DFT results

1. rubidium thallium gold iodide (RbTlAu₂I₄) [#23], (001) surface plane, 4.3 Å thick: optB88-vdW (remark: doubtful: it includes the strain energy of another functional's geometry) surface energy 0.22 J/m²
2. lead cadmium tin selenide (PbCdSn₂Se₄) [#2], In dopant on a Pb site, 1-in-4 replacement: PET-OMAD-S (machine-learned potential) substitution energy 0.17 eV
3. Hf-Zr-Pt-Au compound Hf₂Zr₂Pt₃Au [#107]: r²SCAN+SOC formation energy -0.82 eV per atom
4. Pb3Sn2S3Se2 [Cm], Sb substituting for Se (next to 6 Pb), 1 in 6: r2SCAN meta-GGA (remark: doubtful: the cells may differ in a second way, such as a distortion that only some of them made, so their differences needn't come from the stated change) lattice constant a 7.363 Å, lattice constant b 4.250 Å, lattice constant c 17.60 Å, change in volume per atom 1.171 %
5. cadmium tin chloride (CdSnCl₆) [#148]: HSE06 hybrid DFT calculated widest gap near the Fermi level 3.282 eV, calculated gap between filled and empty levels 3.282 eV
6. Cd₂Rb₂SSe₂ [#12], (110) surface plane, 8.1 Å thick: r²SCAN+D3(BJ)-ATM ionization energy 4.41 eV
7. Sr-Pd-Al compound SrPd₂Al [#194]: r2SCAN meta-GGA lattice constant a 4.346 Å, lattice constant c 10.79 Å
8. Ta-Pd compound TaPd [#129], (100) surface plane, 9.8 Å thick: DFT (PBEsol) calculated band gap 0.00 eV
9. V-Pt-Ga compound V₆PtGa [#200], Zn dopant on a Ga site, 1-in-4 replacement: DFT (PBEsol) substitution energy 0.83 eV
10. Li5HF4 [R-3m], neutral Li vacancy (site 2 of 3), 40-atom cell: AM05 net spin moment of the cell 1.003 μB, largest spin moment on one atom 0.121 μB
11. Ti2TaAl9 [P-1], Cd substituting for Al (site 3 of 4), 1 in 18: HSE06 hybrid DFT substitution energy 1.51 eV
12. α-FeBiO₃: r2SCAN meta-GGA largest spin moment on one atom 3.881 μB; vs experiment: ordered moment 3.9 μB (for Fe, give or take 0.2, including the spin that spreads onto neighbouring oxygen, at 5 K, by inelastic neutron scattering, on a single crystal)
13. Te [#221], (001) surface plane, 9.7 Å thick: HSE06 hybrid DFT (remark: doubtful) density of states within about 0.2 eV of the Fermi level 0.542 states/eV per atom
14. Ca4In2O [I41/amd], (001) surface, 6.8 Å film: HSE06 hybrid DFT (remark: doubtful) work function 3.10 eV
15. tantalum cobalt phosphide (Ta₄CoP) [#97], As dopant on a P site, 1-in-4 replacement: DFT (PBEsol) density of states within about 0.4 eV of the Fermi level 0.669 states/eV per atom
16. indium cobalt fluoride (InCoF₆) [#148]: LDA+U largest spin moment on one atom 3.162 μB
17. Ni-Zn compound Ni₄Zn, (110)-oriented film, parent-cubic {210} orientation, thickness of about 12 Å, with replacement of the outermost nickel by platinum: DFT (PBEsol) magnetic moment 0.29 μB per atom
18. indium aluminum antimonide (In₂AlSb₃) [#59]: DFT (PBEsol) lattice constant a 5.009 Å, lattice constant b 5.856 Å, lattice constant c 10.52 Å
19. magnesium vanadium oxide (MgV₂O₄) [#141], Nb dopant on a Mg site, 1-in-4 replacement: r²SCAN+D3(BJ) (remark: not the ground state; doubtful: the cell's symmetry or starting geometry may have kept it from a lower structure) density of states within about 0.4 eV of the Fermi level 0.443 states/eV per atom
20. zincblende ZnPo, (110) surface plane, 15.5 Å thick: optB86b-vdW (remark: doubtful: it includes the strain energy of another functional's geometry) surface energy 0.34 J/m²
21. Ba3CaAu2O4Cl2 [Pm]: r2SCAN meta-GGA elastic Debye temperature 190.2 K
22. Ag₂RbPS₂Se₂ [#5], Pb dopant on an Ag site, 1-in-8 replacement: DFT-LDA (remark: doubtful: the moment doesn't fit the electron count, so bands are partly filled on this k-mesh) net spin moment of the cell 0.755 μB, largest spin moment on one atom 0.143 μB
23. MgSiPAs [Cc]: r2SCAN meta-GGA hole mass (harmonic mean over directions) 0.318 m_e
24. ordered Sr₀.₅Ca₀.₅PbTe₂ [#10], Bi dopant on a Pb site (site 1 of 2), 1-in-8 replacement: r2SCAN meta-GGA net spin moment of the cell 1 μB, largest spin moment on one atom 0.483 μB